Simulation summary

According to WC, the (101) θ-Al<sub>2</sub>Cu surface (5.6 Å thick layer) (remark: doubtful: it includes the strain energy of another functional's geometry) has a surface energy of 1.26 J/m2.

According to GGA-PBEsol, In2Te5 (I4/m) has a theoretical density of 6.195 g cm⁻³, an avg. NN distance r<sub>NN</sub> of 2.856 Å, a unit-cell edge length a of 7.987 Å, a lattice parameter c of 7.292 Å and a mean bond length at the In site for 4-fold coordination of 2.829 Å.

At the MACE-MPA-0+D3(BJ) (machine-learned potential) level, Bi substituting for Mo (site 2 of 2) in WMo2S6 (Cm) (1 in 6) shows a substitution energy of 5.89 eV.

According to GGA-PBEsol, CsKAg<sub>2</sub>O<sub>2</sub> (cesium potassium silver oxide) (Immm) has a formation energy from the elements of -0.77 eV/atom.

According to GGA-PBEsol, the (010) ordered In<sub>0.8</sub>Al<sub>0.2</sub>Sb surface (Cm) (9.1 Å thick layer) has a calculated min. direct gap of 0.889 eV.

According to GGA-PBEsol, the (001) face of Ti<sub>6</sub>GaAl<sub>5</sub> intermetallic (C2/m) (11.8 Å thick layer) has a density of states N(E) averaged over approximately E<sub>F</sub> ± 0.2 eV of 0.894 states/eV per atom.

At the GGA-PBEsol level, ordered AgI<sub>0.25</sub>Br<sub>0.75</sub> (Pm-3m) shows a calculated energy band gap of 0.35 eV. As measured, AgI0.25Br0.75 (alloy, Fm-3m) has a band gap of 2.45 eV (4.2 K, analysis of the indirect optical absorption edge).

At the PBE+D3(BJ) level, magnesium replacing indium (Mg<sub>In</sub>) (next to 4 As) in In<sub>2</sub>Ga<sub>4</sub>P<sub>3</sub>As<sub>3</sub> (P3m1) (1 of 6 replaced) (remark: doubtful) shows a net spin magnetisation per cell of 0.226 μB and a highest spin moment of any atom of 0.017 μB.

At the LDA level, ordered Zr<sub>0.5</sub>Ti<sub>0.5</sub>Si (Pmn2<sub>1</sub>) shows a density of states N(E) averaged over approximately E<sub>F</sub> ± 0.4 eV of 0.353 states/eV per atom.

According to optB88-vdW, chlorine replacing oxygen (Cl<sub>O</sub>) (next to 1 Nb and 1 Ti) in Ba<sub>2</sub>TiNbO<sub>6</sub> (barium titanium niobium oxide) (P4/mmm) (16.7% Cl-doped) has a density of states N(E) averaged over approximately E<sub>F</sub> ± 0.4 eV of 0.304 states/eV per atom.

According to r²SCAN, Hf<sub>2</sub>ZrTiSi<sub>4</sub> (hafnium zirconium titanium silicide) (Pm) has a density of states N(E) averaged over approximately E<sub>F</sub> ± 0.4 eV of 0.291 states/eV per atom.

According to revPBE, MoTiBa3O8 (R3m, No. 160) (remark: doubtful: it includes the strain energy of another functional's geometry) has a formation energy from the elements of -2.66 eV/atom.

At the AM05 level, the (0001) face of Lu<sub>2</sub>S<sub>3</sub> (lutetium sulfide) (R-3c) (9.0 Å thick layer) (remark: doubtful: it includes the strain energy of another functional's geometry) shows a surface energy of 0.15 J/m2.

According to revPBE, the (11-20) face of NiAg intermetallic (P-6m2) (9.6 Å thick layer) has a work function Φ of 4.13 eV.

At the PBE+D3(BJ) level, sulfur replacing selenium (S<sub>Se</sub>) in β-InSe (P6<sub>3</sub>/mmc) (1 of 16 replaced) shows a substitution energy of -0.22 eV.

At the r²SCAN level, the (100) face of Co<sub>2</sub>C (cobalt carbide) (Pnnm) (10.8 Å thick layer) shows a net spin moment of 0.35 μB per atom.

According to GFN1-xTB (tight binding), Pb4TeSe3 (Pm-3m) has a cell volume per atom of 27.2 Å³/atom.

According to PET-MAD-S 1.6 (machine-learned potential), TiWCN (P3m1) has a G<sub>H</sub> of 198.8 GPa, an aggregate Young's modulus Y (VRH) of 477.5 GPa, a stiffness matrix element C11 of 526.3 GPa, a stiffness matrix element C12 of 125.5 GPa, a stiffness matrix element C13 of 111.3 GPa and a stiffness matrix element C33 of 651.9 GPa.

At the PET-OMat-S (machine-learned potential) level, InAl4Sb5 (R3m) shows a formation energy from the elements of -0.13 eV/atom.

At the GGA-PBE level, a neutral germanium vacancy (V<sub>Ge</sub>) (next to 1 Ge and 3 Sn) in ordered Sn<sub>0.25</sub>Ge<sub>0.75</sub> (P3m1) (Ge-rich case, periodic cell with 36 atoms) shows a defect formation energy of 1.07 eV.

At the PBE+D3(BJ) level, Ga<sub>13</sub>C<sub>2</sub> (gallium carbide) (R-3m) (remark: doubtful: it includes the strain energy of another functional's geometry) shows a formation energy from the elements of 0.23 eV/atom.

At the GGA-PBEsol level, the (10-11) epsilon-TaN surface (P-62m) (7.3 Å thick layer) shows a surface energy of 2.73 J/m2.

According to LDA, ordered GaAs<sub>0.25</sub>P<sub>0.75</sub> (P-43m) has an aggregate shear-wave velocity V<sub>S</sub> of 3.430 km/s and a Debye temperature derived from elastic moduli of 415.1 K.

At the HSE06@PBE level, a (100) slab of alpha-CdSO4 (Pmn21, no. 31) (6.5 Å slab) shows an electron affinity χ of 4.08 eV.

At the GGA-PBEsol level, the (10-10) face of MnFeTe<sub>2</sub> (manganese iron telluride) (P-3m1) (3.5 Å thick layer) shows a density of states N(E) averaged over approximately E<sub>F</sub> ± 0.2 eV of 1.098 states/eV per atom and a highest spin moment of any atom of 3.693 μB.

According to PBE0, the (100) TiO<sub>2</sub>-II surface (11.3 Å thick layer) has a valence band maximum below the vacuum level of 9.34 eV. As measured, TiO2 (anatase, I41/amd) has an ionisation energy of 7.3 eV (valence band maximum relative to vacuum).

At the LDA level, the (110) face-centered cubic Li surface (7.6 Å thick layer) shows a surface energy of 0.58 J/m2.

At the PET-MAD-S 1.6 (machine-learned potential) level, PtPdSi<sub>2</sub> (platinum palladium silicide) (Pmn2<sub>1</sub>) shows a G<sub>H</sub> of 73.23 GPa and an aggregate Young's modulus Y (VRH) of 190.9 GPa.

According to GGA-PBEsol, LiAg3I4 (P-43m) has a unit-cell edge length a of 6.420 Å.

According to PET-OMAD-S (machine-learned potential), TaW<sub>3</sub>Ag intermetallic (Cm) has a bulk modulus K of 240 GPa.

According to GGA-PBE, the (100) Zn<sub>3</sub>STe<sub>2</sub> surface (I-4m2) (6.3 Å thick layer) has a surface energy of 0.28 J/m2.

At the r²SCAN level, Zr4Al2SbP (Pm) shows a density of states N(E) averaged over approximately E<sub>F</sub> ± 0.4 eV of 0.360 states/eV per atom.